Simulation summary

Zn2MgO3 (#8), -1.5% (001) biaxial strain
functional: PET-OMAD-S (machine-learned potential)
mean atomic volume: 11.7 Å3/atom

TiSiO4 (C2)
functional: SevenNet-0 (machine-learned potential)
mean atomic volume: 20.9 Å3/atom

Y2ScInN4 (R3m), +2.4% biaxial strain in the (11-20) plane
functional: PBEsol
mean atomic volume: 13.5 Å3/atom

LiCo2Sn (Fm-3m)
functional: PBEsol
mean atomic volume: 12.5 Å3/atom

HgPb3S2Se2 (#8)
functional: PET-OMat-S (machine-learned potential)
mean atomic volume: 33.9 Å3/atom

GaAl2B2N5 (R3m)
functional: SevenNet-l3i5 (machine-learned potential)
mean atomic volume: 9.0 Å3/atom

SnFeOs2 (#225)
functional: PBEsol
mean atomic volume: 14.8 Å3/atom

Sr2ZrTiO6 (I4/m), +1.5% biaxial strain in the (110) plane
functional: PBE
mean atomic volume: 13.4 Å3/atom

GeC (germanium carbide) (#194)
functional: rev-vdW-DF2
mean atomic volume: 16.2 Å3/atom

In3GaO6 (R3)
functional: PET-OMAD-S (machine-learned potential)
mean atomic volume: 11.9 Å3/atom

Sn3S5Se (P3m1)
functional: PET-OMat-S+D3(BJ) (machine-learned potential)
mean atomic volume: 23.2 Å3/atom

AgNbO3 (silver metaniobate) (#221)
functional: BLYP
mean atomic volume: 13.1 Å3/atom
lab value: AgNbO3 (Pbcm): volume = 12.15 Å³/atom (292 K, diffraction)

SnSi4CGe4 (#44)
functional: r2SCAN
mean atomic volume: 20.1 Å3/atom

In3AlSb4 (Pmmm)
functional: PET-MAD-S 1.6 (machine-learned potential)
remark: doubtful: it relaxed to a cell whose proportions differ from the given one's by over 8%
mean atomic volume: 27.3 Å3/atom

ordered Sr3Sn0.5Ge0.5O (#51), Pmma ordering, 67% unlike pairs
functional: PBEsol
mean atomic volume: 25.8 Å3/atom

TiKAsCl2 (#187)
functional: PET-OMat-S (machine-learned potential)
mean atomic volume: 28.3 Å3/atom

GeSiCSn (#8), ε_[001] = +1.5%, uniaxial
functional: PBE
mean atomic volume: 19.0 Å3/atom

Al2NP (#187)
functional: LDA
mean atomic volume: 19.1 Å3/atom

ordered Sc0.75In0.25N (#11)
functional: PBE
mean atomic volume: 11.9 Å3/atom

NbSiC2 (R3m), +1.5% uniaxial strain along [1-100]
functional: PBEsol
mean atomic volume: 12.2 Å3/atom

ScBN2 (#156)
functional: rev-vdW-DF2
mean atomic volume: 9.3 Å3/atom

ordered AgTa0.5Nb0.5O3 (#146), +1% (0001) biaxial strain
functional: rev-vdW-DF2
mean atomic volume: 12.4 Å3/atom

ordered K0.5Li0.5TaO3 (#5)
functional: PBEsol
mean atomic volume: 13.8 Å3/atom

AuSbAsBr (#156), pressurized to 2 GPa
functional: PW91
mean atomic volume: 24.5 Å3/atom